We ran HSE06 on orthorhombic terbium chromium selenide (Tb3CrSe6) in Pnnm (remark: 4f levels left out) and found that its calculated E_g^dir is 0.90 eV.

When triclinic lead pyrophosphate (Pb2P2O7) in P-1 is calculated with HSE06, the calculated E_g^dir is 5.23 eV, the calculated band gap with SOC is 4.73 eV and the calculated direct band gap with SOC is 4.86 eV.

When trigonal CsGdSe2O8 in P-3 is calculated with HSE06, the calculated E_g^dir is 6.19 eV.

When cubic francium sodium gadolinium chloride (Fr2NaGdCl6) in Fm-3m is calculated with HSE06, the calculated E_g^dir is 6.33 eV and the calculated band gap with SOC is 6.16 eV.

When NdZnAsO in P4/nmm is calculated with HSE06 (remark: 4f levels left out), the calculated E_g^dir is 1.61 eV. Experimentally, it has an optical gap of 1.9 eV (roughly, at an unstated temperature, by optical measurement).

When orthorhombic radium ytterbium copper sulfide (RaYbCuS3) in Cmcm is calculated with HSE06, the calculated E_g^dir is 1.54 eV.

We ran HSE06 on orthorhombic Cs-Zr-Bi compound Cs2ZrBi2 in Ibam and found that its calculated E_g^dir is 0.73 eV, its calculated band gap with SOC is 0.55 eV and its calculated direct band gap with SOC is 0.63 eV.

When rhombohedral In4CuSbS8 in R3m is calculated with HSE06, the calculated E_g^dir is 1.12 eV, the calculated band gap with SOC is 0.36 eV and the calculated direct band gap with SOC is 1.12 eV.

When tetragonal La3Si6N11 in P4bm is calculated with HSE06, the calculated E_g^dir is 4.28 eV and the calculated band gap with SOC is 4.28 eV.

We ran HSE06 on triclinic bismuth tantalum oxide (Bi4Ta2O11) in P-1 and found that its calculated E_g^dir is 4.08 eV, its calculated band gap with SOC is 3.65 eV and its calculated direct band gap with SOC is 3.69 eV.

When orthorhombic cesium 5-azidotetrazolate (CsCN7) in P212121 is calculated with r2SCAN, the calculated E_g^dir is 3.82 eV.

We ran r2SCAN+rVV10 on rhombohedral Li2KSbI6 in R-3 and found that its calculated E_g^dir is 2.95 eV and its calculated band gap with SOC is 2.60 eV.

When tetragonal copper cadmium gallium selenide (CuCd2GaSe4) in I-42m is calculated with HSE06, the calculated E_g^dir is 1.37 eV and the calculated band gap with SOC is 1.34 eV.

When trigonal sodium cerium fluoride (Na2CeF6) in P321 is calculated with HSE06, the calculated E_g^dir is 4.49 eV, the calculated band gap with SOC is 4.33 eV and the calculated direct band gap with SOC is 4.34 eV.

When Ra3OsO7 in P4/mbm is calculated with HSE06, the calculated E_g^dir is 1.01 eV.

When C10H6Ag2N10O6 in C2/c is calculated with HSE06, the calculated E_g^dir is 1.98 eV and the calculated band gap with SOC is 1.94 eV.

We ran HSE06 on hexagonal Zr2I3Br3 in P-62m and found that its calculated E_g^dir is 1.10 eV, its calculated band gap with SOC is 0.84 eV and its calculated direct band gap with SOC is 1.08 eV.

We ran HSE06 on hexagonal Eu7H12Br2 in P-6 and found that its calculated E_g^dir is 2.39 eV.

When orthorhombic gold(I) fluoride (AuF) in Pnma is calculated with HSE06, the calculated E_g^dir is 0.50 eV, the calculated band gap with SOC is 0.29 eV and the calculated direct band gap with SOC is 0.57 eV.

When Na2CuF6 in P21/c is calculated with HSE06, the calculated E_g^dir is 2.22 eV.

We ran HSE06 on monoclinic sodium protactinium plutonium telluride (Na3PaPu2Te6) in C2/m and found that its calculated E_g^dir is 0.41 eV.

We ran HSE06 on Ho5Ir2O12 in C2/m (remark: 4f levels left out) and found that its calculated E_g^dir is 0.23 eV.

When monoclinic C12H12Cl4Cu2N6 in C2/c is calculated with HSE06, the calculated E_g^dir is 2.88 eV.

We ran HSE06 on orthorhombic rubidium mercury selenide (RbHgSe) in Pmm2 and found that its calculated E_g^dir is 2.59 eV, its calculated band gap with SOC is 2.24 eV and its calculated direct band gap with SOC is 2.46 eV.